DFT results

Q: What does PBEsol give for β-LiAl (space group Fd-3m) (+1% uniaxial strain along [110])?
A: The volumetric mass density is 1.777 g cm⁻³, the average nearest-neighbor distance is 2.734 Å, the shortest Al–neighbor distance in the first coordination shell is 2.735 Å, the longest Al bond length in the first coordination shell is 2.747 Å and the mean lateral strain ε_lat is -0.252 %.
Experimentally, unstrained LiAl (δ, cubic, Fd-3m) has a density of 1.725 g/cm³.

Q: What does PBEsol give for YP (space group Fm-3m)?
A: The volumetric mass density is 4.526 g cm⁻³, the average nearest-neighbor distance is 2.802 Å, the lattice constant a is 5.603 Å and the mean distance d_avg of the 6 nearest atoms from the Y site is 2.802 Å.
Measurements on it find a density of 4.32 g/cm³ (X-ray) and a = 5.652 Å (diffraction).

Task: estimate the PBEsol result for AlSb (space group F-43m) (+3% biaxial strain in the (110) plane).
Answer: volumetric mass density 4.062 g cm⁻³, average nearest-neighbor distance 2.686 Å, shortest Al–neighbor distance in the first coordination shell 2.686 Å, longest Al bond length in the first coordination shell 2.723 Å and (110) out-of-plane strain -1.708 %
As measured, unstrained AlSb (F-43m) has a density of 4218 kg/m³ (298 K).

Q: What does PBEsol give for tetragonal AgAl3 (space group I4/mmm)?
A: The volumetric mass density is 4.769 g cm⁻³, the average nearest-neighbor distance is 2.851 Å, the lattice constant a is 4.031 Å, the lattice constant c is 8.090 Å and the mean distance d_avg of the 12 nearest atoms from the Ag site is 2.854 Å.

Q: What does PBEsol give for A15 SbTi3?
A: The volumetric mass density is 6.440 g cm⁻³, the average nearest-neighbor distance is 2.653 Å, the lattice constant a is 5.153 Å and the mean distance d_avg of the 14 nearest atoms from the Ti site is 2.994 Å.
As measured, it has a = 5.223 Å (A15).

Task: estimate the PBEsol result for PdSiGe (space group I-4m2).
Answer: volumetric mass density 6.806 g cm⁻³, average nearest-neighbor distance 2.596 Å, lattice constant a 3.643 Å, lattice constant c 7.617 Å and mean distance d_avg of the 10 nearest atoms from the Si site 2.813 Å

Task: estimate the PBEsol result for B3 AlAs (+1% uniaxial strain parallel to [001]).
Answer: volumetric mass density 3.682 g cm⁻³, average nearest-neighbor distance 2.462 Å, shortest Al–neighbor distance in the first coordination shell 2.462 Å, longest Al bond length in the first coordination shell 2.462 Å and mean lateral strain ε_lat -0.329 %
Experimentally, unstrained AlAs (zincblende, F-43m) has a density of 3.76 g/cm³ (calculated from lattice parameter).

Task: estimate the r2SCAN result for Sc2GaN3 (space group I4/mmm).
Answer: volumetric mass density 5.121 g cm⁻³, average nearest-neighbor distance 2.149 Å, lattice constant a 3.148 Å, lattice constant c 13.20 Å and mean distance d_avg of the 6 nearest atoms from the Ga site 2.201 Å

Task: estimate the PBEsol result for WC-type TaC (space group P-6m2).
Answer: volumetric mass density 14.16 g cm⁻³, average nearest-neighbor distance 2.256 Å, lattice constant a 3.024 Å, lattice constant c 2.856 Å and mean distance d_avg of the 6 nearest atoms from the Ta site 2.256 Å
In experiments on TaC (Fm-3m), the density is 14.3 g/cm³ (298 K).

Q: What does r2SCAN give for KTaO3 (space group Pm-3m) (-3.6% biaxial strain in the (001) plane)?
A: The volumetric mass density is 7.401 g cm⁻³, the average nearest-neighbor distance is 2.106 Å, the shortest Ta–neighbor distance in the first coordination shell is 1.926 Å, the longest Ta bond length in the first coordination shell is 2.026 Å and the (001) out-of-plane strain is 1.423 %.
Measurements on unstrained KTaO3 (cubic perovskite, Pm-3m) find a density of 7.012 g/cm³.

Task: estimate the PBEsol result for hexagonal Ag3Rh (space group P-6m2).
Answer: volumetric mass density 11.23 g cm⁻³, average nearest-neighbor distance 2.783 Å, lattice constant a 2.783 Å, lattice constant c 9.405 Å and mean distance d_avg of the 12 nearest atoms from the Ag site 2.822 Å

Task: estimate the PBEsol result for CsK3F4 (space group Pm-3m).
Answer: volumetric mass density 3.191 g cm⁻³, average nearest-neighbor distance 2.768 Å, lattice constant a 5.537 Å, mean Cs–neighbor distance (6 nearest neighbors) 2.768 Å and mean K–neighbor distance (6 nearest neighbors) 2.768 Å